Calculated properties

DFT (r2SCAN) run on CaGe₂IrZn (I4̄m2) finished: dip position in the reflection spectrum = 610 nm, R at the reflectance dip = 37 %
DFT (r2SCAN) run on CrGeNb (P6̄2m) finished: principal component of the electric field gradient at the niobium site = -3.54 ×10²¹ V/m², EFG asymmetry parameter η at the Nb site = 0.14, magnitude of e²qQ/h at the Nb site = 27.4 MHz, position of the highest-frequency peak in the niobium NQR spectrum = 4.56 MHz, principal component of the electric field gradient at the chromium site = -0.72 ×10²¹ V/m², EFG asymmetry parameter η at the Cr site = 0.42
DFT (r2SCAN) run on Al₃Ge₂La₃Rh (P6̄2m) finished: dip position in the reflection spectrum = 450 nm, R at the reflectance dip = 49 %
r²SCAN+rVV10 run on Ag₂NSr₈ (C2/m) finished: net spin moment = 0.08 μ_B/atom
r²SCAN shifted to the HSE06 gap run on Na₂O₄Rb₂Si (Pbca) finished: direct absorption edge (α = 1 μm⁻¹) = 5.68 eV, computed blueshift of the absorption onset from the bandgap = 0.87 eV, direct absorption edge (α = 10 μm⁻¹) = 6.04 eV, direct optical absorption coefficient α at λ = 589 nm = 0.00 per μm, η_max of an ideal 0.5 μm thick solar cell (direct transitions only) = 0.0 %
DFT (r2SCAN) run on AsNbZr (Pnma) finished: stiffness coefficient c11 = 280 GPa, stiffness coefficient c12 = 136 GPa, stiffness coefficient c13 = 84.8 GPa, stiffness coefficient c22 = 246 GPa, stiffness coefficient c23 = 109 GPa, stiffness coefficient c33 = 310 GPa
DFT (r2SCAN) run on NdFe4B4 (P42/n) finished: incompressibility = 158 GPa
DFT (r2SCAN) run on HfMg₄ (I4/mmm) finished: Fermi-level density of states g(E_F) in the presence of SOC = 0.47 per eV per atom, cohesive energy including spin-orbit coupling = 2.52 eV per atom
DFT (r2SCAN) run on Mg₅Sc₂Y (I4/mmm) finished: dip position in the reflection spectrum = 720 nm, R at the reflectance dip = 55 %
DFT (r2SCAN) run on Bi₄Rh₇S₄ (C2/m) finished: average Bader volume of Rh = 16.9 Å³, average Bader volume of Bi = 24.2 Å³, average Bader volume of S = 18.3 Å³
DFT (r2SCAN) run on Gd₃Pt₅ (P6̄2m) finished: Gd 5d electron count per atom (filled states) = 2.0, Gd 5d-band center vs. E_F (occupied states) = -3.36 eV, Gd 4f electron count per atom (filled states) = 7.1, Gd 4f-band center vs. E_F (occupied states) = -5.22 eV, Pt 5d electron count per atom (filled states) = 9.0, Pt 5d-band center vs. E_F (occupied states) = -3.37 eV
DFT (r2SCAN) run on Ga₆GeMg₂ (Immm) finished: density of states at the Fermi level = 0.33 per eV per atom
hybrid DFT (HSE06) run on O₆RhSr₃Zn (R3̄c) finished: maximum absolute site-projected moment within Rh spheres = 0.58 μB [lab value: ordered moment 0.7 μB (for Rh, by neutron diffraction, on a powder)]
r²SCAN+U run on ordered Ba₀.₇₅Sr₁.₂₅CuCoO₆ (Cm) finished: net spin moment = 0.03 μ_B/atom
DFT (r2SCAN) run on Ag₆BaSr₅ (Cmmm) finished: unscreened Drude plasma frequency ħω_p = 4.56 eV, energy of the lowest plasmon mode = 7.07 eV, α_s (opaque sample) = 41 %, visible light transmittance of a 10 nm film = 41 %, bandwidth of hyperbolic dispersion = 0.00 eV, mean interband ε″ (800–2500 nm) = 5.5
DFT (r2SCAN) run on As₂Cd₂CeLaO₂ (P4mm) finished: volume per atom = 20.5 Å³ per atom
DFT (r2SCAN) run on O₈PmSe₂Tl (C2/m) finished: principal component of the electric field gradient at the thallium site = -5.76 ×10²¹ V/m², EFG asymmetry parameter η at the Tl site = 0.06, principal component of the electric field gradient at the selenium site = -5.90 ×10²¹ V/m², EFG asymmetry parameter η at the Se site = 0.20
DFT (r2SCAN) run on La2Pt5Al3 (Ibam) finished: volume per atom = 19.5 Å³ per atom
DFT (r2SCAN) run on F₇InSn (P2₁/c) finished: Sn 5p electron count per atom (filled states) = 0.7, occupied Sn 5p band centre relative to the VBM = -3.10 eV, F 2p electron count per atom (filled states) = 5.6, occupied F 2p band centre relative to the VBM = -1.46 eV
r²SCAN+U run on MgV2O2(BO3) (Pbam) finished: E(VB) − E(VB−1) in the spin channel of the valence-band maximum = 0.00 eV
DFT (r2SCAN) run on Fe₇Ta₂ (Fmmm) finished: bare plasma frequency ω_pl = 2.81 eV, root mean square (RMS) electron velocity on the Fermi surface = 2.84 ×10⁵ m/s, ρ·λ = 20.0 ×10⁻¹⁶ Ω m², lowest free-carrier plasma energy = 2.19 eV, maximum Drude plasma frequency = 3.19 eV, ρ × λ (best axis) = 17.1 ×10⁻¹⁶ Ω m²
DFT (r2SCAN) run on F₄MgSn (P1̄) finished: electron density-of-states effective mass = 3.3 mₑ, N_C (300 K) = 1.5e+20 cm^-3, splitting between the lowest and second-lowest conduction bands = 0.12 eV, hole effective mass m_p* = 1.7 mₑ, m*_DOS,h = 2.8 mₑ, effective density of states in the valence band at 300 K = 1.2e+20 cm^-3
r²SCAN+rVV10 run on As₂Ge₃Se₆ (R3̄m) finished: Se 4p electron count per atom (filled states) = 4.3, occupied Se 4p band centre relative to the VBM = -3.48 eV
r²SCAN+U shifted to the HSE06 gap run on CrMn₃Ni₂O₂₄P₆ (P1) finished: long-wavelength index of refraction = 1.95, electronic dielectric constant = 3.82, n at 589 nm = 2.19, Δn (long-wavelength limit) = 0.066, birefringence at 589 nm = 0.208, direct absorption edge (α = 1 μm⁻¹) = 2.16 eV